Formula & Symmetry & System & expt. & Functional & Remark & Result \\
\hline
Al$_2$O$_3$ (alumina) & Pnma, orthorhombic & - & Al2O3 (α, R-3c): band gap 8.8 eV (300 K) & HSE06 & doubtful: the cells may differ in a second way, such as a distortion that only some of them made, so their differences needn't come from the stated change & calculated minimum direct band gap 5.501 eV \\
Mn$_2$CoSn & F-43m, cubic & +1% biaxial strain in the (111) plane & - & MACE-MPA-0 (machine-learned potential) & - & mean atomic volume 14 Å³/atom \\
CsVI$_3$ & P6$_3$/mmc, hexagonal & - & - & HSE06 & not the ground state; without LO-TO splitting & highest optical phonon frequency at Γ 226 cm-1 \\
KAg$_2$SbSe$_4$ & I-42m, tetragonal & - & - & HSE06 & doubtful & calculated energy band gap 1.1 eV \\
LaSeO$_3$H & P2$_1$/m, monoclinic & - & - & r²SCAN+D4 & - & conduction-band effective mass 2.42 mₑ \\
Cr$_2$Ni & Fmmm, orthorhombic & on the lattice of Nb2Ni & - & HSE06 & - & density of states within about 0.2 eV of the Fermi energy 0.773 states/eV per atom; mean magnitude of the group velocity on the Fermi surface 3.471 10⁵ m/s \\
MgWO$_4$ (magnesium tungstate) & Cmcm, orthorhombic & - & MgWO4 (wolframite, monoclinic, P2/c): band gap 4.06 eV & optPBE-vdW & - & calculated minimum direct band gap 4.623 eV \\
ordered Mg$_{0.875}$Zn$_{0.125}$ & P-6m2, hexagonal & - & - & PBEsol & doubtful: the k-mesh, or the interpolation on it, may be too coarse & density of states within about 0.2 eV of the Fermi energy 0.317 states/eV per atom \\
α-antimony telluride & - & +3.6% shear strain between [1-100] and [11-20] & unstrained Sb2Te3 (R-3m): highest zone-centre phonon 166.4 cm⁻¹ (Raman) & LDA & without LO-TO splitting & highest optical phonon frequency at Γ 167 cm-1 \\
As$_4$SiS$_8$ & F-43m, cubic & - & - & r²SCAN+D4 & - & calculated minimum direct band gap 1.930 eV \\
ordered In$_{0.5}$Sc$_{0.5}$N & I-42d, tetragonal & - & - & evGW0@r²SCAN & - & calculated energy band gap 2.8 eV \\
BaRhCoAs$_2$ & I-4m2, tetragonal & - & - & r2SCAN & - & softest optical mode frequency at q = 0 (negative if unstable) 86.34 cm-1 \\